{"compound": "SnCs5As2P", "space_group": "Pnma", "method": "Boltzmann equation in r²SCAN+rVV10", "wave-like tunneling fraction of the lattice thermal conductivity at 300 K from the Boltzmann transport equation with r2SCAN [%]": 47.97, "max/min LTC anisotropy at 300 K (DFT-r2SCAN + BTE)": 1.34, "minimum over directions of the lattice thermal conductivity κl at 300 K from r2SCAN Boltzmann transport [W/m·K]": 0.24, "average relative linewidth ⟨Γ/ω⟩ at 300 K from the r2SCAN phonon Boltzmann equation [%]": 6.40, "r²SCAN+rVV10 κl,avg at T = 300 K [W/m·K]": 0.28}
{"compound": "InGeTe2", "space_group": "R-3m", "system": "(10-17) surface", "method": "r²SCAN+rVV10", "work function [eV]": 4.46}
{"compound": "Li5Zn2Ni3In5O15", "space_group": "Cmcm", "method": "DFT (r2SCAN)", "shear modulus μ [GPa]": 68, "tensile modulus [GPa]": 173}
{"compound": "BiS2", "space_group": "C2/m", "method": "AMSET without the carriers' screening of phonons (r²SCAN's bands fitted to HSE06's, with spin-orbit coupling)", "AMSET electron drift mobility at T = 600 K [cm²/(V s)]": 17, "maximum n-type power factor at 600 K (AMSET) [μW/(cm K²)]": 7.2, "Seebeck coefficient calculated with AMSET at 600 K and an electron concentration of 10¹⁹ cm⁻³ [μV K⁻¹]": -337, "maximum n-type thermoelectric figure of merit at 600 K for an assumed κL": 0.30, "AMSET electron mobility along the second-best axis at 600 K [cm²/(V s)]": 11, "polar optical phonon scattering rate of electrons in the pure crystal at 600 K [per ps]": 175.2}
{"compound": "InP", "method": "r²SCAN+rVV10", "K0 [GPa]": 71, "lab value": "bulk modulus 71 GPa (from measured elastic constants)"}
{"compound": "W2HfO8", "space_group": "C2/c", "method": "Meep, on r²SCAN+U with the gap of HSE06", "polarization extinction ratio (PER) of the wire grid at 193 nm [dB]": 36.9, "WGP transmittance at 193 nm [%]": 24}
{"compound": "Ba5PdHf4O14", "space_group": "P4/m", "method": "r²SCAN+rVV10", "E_f [eV atom⁻¹]": -3.42}
{"compound": "SnSi5", "space_group": "P-3m1", "method": "DFT (r2SCAN)", "K0 [GPa]": 82}
{"compound": "GaTlO2", "space_group": "C2", "method": "r²SCAN+rVV10", "calculated direct band gap [eV]": 2.82}
{"compound": "Ba3PdSi5", "space_group": "P-62m", "method": "r²SCAN+rVV10", "average volume per atom [Å3/atom]": 25.2}
{"compound": "Li2Cu7NbV2Te12", "space_group": "Cmm2", "method": "DFT (r2SCAN)", "magnetic moment [Bohr magnetons per atom]": 0.00}
{"compound": "CuPdBa", "space_group": "P-6m2", "system": "(0001) facet", "method": "DFT (LDA)", "work function [eV]": 2.05}
{"compound": "cubic perovskite MoSrO3", "method": "DFT (r2SCAN)", "largest atomic magnetic moment [μ_B]": 0.77, "μ0M [T]": 0.00, "absolute DOS spin polarization at EF [%]": 0.00, "energy gain of the FM state over the most stable alternative spin configuration [meV per magnetic atom]": -98}
{"compound": "GaAlSb2", "space_group": "P-4m2", "method": "an independent-particle absorption spectrum (r²SCAN+rVV10, shifted to HSE06's gap)", "calculated blueshift of the optical absorption onset from the electronic band gap [eV]": 0.22, "birefringence Δn at 589 nm": 0.035, "index of refraction at 589 nm": 4.21}
{"compound": "GaHg2Ag2AsSe6", "space_group": "Cm", "system": "(111) facet", "method": "r²SCAN+rVV10", "surface energy σ [J/m^2]": 0.34}
{"compound": "SrTl4Te3", "space_group": "I4/mcm", "method": "DFT (r2SCAN)", "average volume per atom [Å3/atom]": 34.2}